At the SCAN level, Cu3N in Pm-3m shows a V/N of 13 Å3/atom. In experiments on it, the volume is 13.87 Å³/atom (diffraction). At the revTPSS level, HgF2 in Fm-3m shows a V/N of 14 Å3/atom. As measured, it has a volume of 14.17 Å³/atom (diffraction).